Formula & Symmetry & System & Functional & Remark & Computed E_gap [eV] & experiment \\
\hline
Si4As7N & R3 & - & hybrid DFT (HSE06) & - & 0.00 & - \\
Ca2Ti2SnO8 & C2/m & - & hybrid DFT (HSE06) & - & 4.75 & - \\
ordered Sn0.125Si0.875 & I-42m & at a pressure of 4 GPa & hybrid DFT (HSE06) & - & 0.94 & - \\
Sc2SbAsSe6 & Pm & - & hybrid DFT (HSE06) & - & 1.10 & - \\
Al2Se3 & P3m1 & - & DD-RSH-CAM & - & 2.48 & Al2Se3 (defect wurtzite, P63mc): band gap = 3.1 eV (300 K) \\
Ba2InO3Cl & P4/nmm & - & LC-ωPBE & - & 8.63 & - \\
Ba3SiSe3SO & Cm & - & WC & - & 2.61 & - \\
Zr2TaAuN & P4/mmm & - & hybrid DFT (HSE06) & - & 0.00 & - \\
ScBiO3 & Cc & +3% equibiaxial strain in (100), other strain components zero & hybrid DFT (HSE06) & - & 4.00 & - \\
BaSnO3 & Cmcm & - & hybrid DFT (HSE06) & - & 3.79 & BaSnO3 (perovskite, Pm-3m): band gap = 3.0 eV (approximate) \\
Ga3Al5As4Bi4 & R3m & - & hybrid DFT (HSE06) & - & 0.00 & - \\
TaV3P2 & I4mm & - & MS-B86bl & - & 0.00 & - \\
Ba2BiNbO6 & C2/m & ε_[001] = +1.6%, uniaxial & QSGW & - & 3.73 & Ba2BiNbO6 (double perovskite, R-3): band gap = 2.8 eV (film, 300 K, UV-vis-NIR absorption) \\
ordered MgS0.5Te0.5 & R3m & biaxially strained by +1.5% in the (0001) plane & DFT (LDA) & - & 1.36 & - \\
pyrite-type RuSe2 & - & - & DFT (PBEsol) & - & 0.16 & band gap = 0.9 eV \\
Cu2CdPbS2Se2 & Fmm2 & on the lattice of Cu2CdVS2Se2 & hybrid DFT (HSE06) & doubtful & 0.34 & - \\